Computed values

When GaAl2N2P (Cm) is calculated with DFT (PBEsol), the volume is 13.6 Å³ per atom.
When ordered Sn₀.₉Si₀.₁ (R3m) is calculated with DFT (PBEsol), the volume is 33.3 Å³ per atom.
We ran PET-OMAD-S (machine-learned potential) on S₃Se₂Sn₄Sr (Imm2) and found that its volume is 25.5 Å³ per atom.
We ran hybrid DFT (HSE06) on MoSiGe (P3212) and found that its volume is 14.0 Å³ per atom.
When BrClIn₂O₂ (Pmm2) is calculated with MACE-MPA-0+D3(BJ) (machine-learned potential), the volume is 20.8 Å³ per atom.
We ran hybrid DFT (HSE06) on Ba₂IrO₄ (I4/mmm) (+0.5% biaxial strain in the (110) plane) and found that its volume is 15.2 Å³ per atom.
When Bi₄S₃Sb₂ (P3̄m1) (+1.5% biaxial strain in the (0001) plane) is calculated with rVV10, the volume is 30.1 Å³ per atom.
When O₄SiZn₂-III (Pnma) (-0.5% biaxial strain in the (010) plane) is calculated with DFT (r2SCAN), the volume is 12.3 Å³ per atom. Experiment gives unstrained O4SiZn2 (R-3) a volume of 12.42 Å³/atom (diffraction).
When La3CoSn (Pm-3m) (+0.8% biaxial strain in the (111) plane) is calculated with DFT (LDA), the volume is 28.4 Å³ per atom.
When Ge₄Nb₃TiZr₄ (I4̄2m) is calculated with DFT (PBEsol), the volume is 18.0 Å³ per atom.
We ran optB88-vdW on CaGaIrZn (R3m) and found that its volume is 20.8 Å³ per atom.
We ran SCAN0 on ordered Al₀.₅Ga₀.₅N (Cmmm) and found that its volume is 11.1 Å³ per atom.
When Al₄C₂MnTi₃Y₂ (Fmmm) is calculated with MACE-MPA-0 (machine-learned potential) (remark: not the ground state), the volume is 16.5 Å³ per atom.
When InAl2GaBAs5 (Cm) (+2% biaxial strain in the (001) plane) is calculated with DFT (r2SCAN), the volume is 22.3 Å³ per atom.
We ran DFT (r2SCAN) on N₂OTaY (Pmc2₁) and found that its volume is 12.6 Å³ per atom.
We ran DFT (PBEsol) on As₄Ga₃In₂Sb (R3m) and found that its volume is 26.0 Å³ per atom.
When NiAs-type NbS is calculated with HSEsol, the volume is 14.9 Å³ per atom. Measurements on it find a volume of 15.42 Å³/atom (diffraction).
When I₃KRb₂ (P3̄m1) is calculated with PET-MAD-S 1.6 (machine-learned potential), the volume is 48.4 Å³ per atom.
When Cd₄MgS₂Se₃ (R3m) is calculated with PET-MAD-S 1.6+D3(BJ) (machine-learned potential), the volume is 26.4 Å³ per atom.
We ran PET-OMAD-S (machine-learned potential) on HfPdSi (Pnma) and found that its volume is 15.8 Å³ per atom. In experiments on HfPdSi (Pnma), the volume is 16.05 Å³/atom (diffraction).
We ran MACE-MPA-0 (machine-learned potential) on MgGeZn2S4 (Pmm2) and found that its volume is 25.3 Å³ per atom.
When Ga4TeS3 (P3m1) is calculated with PET-MAD-S 1.6+D3(BJ) (machine-learned potential), the volume is 23.4 Å³ per atom.
We ran DFT (r2SCAN) on N₂TaTi (P321) and found that its volume is 10.9 Å³ per atom.
We ran BLYP on Cu₂GaIr (P4/mmm) and found that its volume is 14.1 Å³ per atom.